Calculated properties

1. cubic ZrIrBi in F-43m: DFT (PBEsol) electron effective mass 0.07 m₀
2. tetragonal LaCuOTe in P4/nmm, lattice parameters set to AcCuOTe values: hybrid DFT (HSE06) calculated bandgap 2.32 eV [experimental value: unstrained LaCuOTe (P4/nmm): band gap = 2.4 eV (powder, optical measurement)]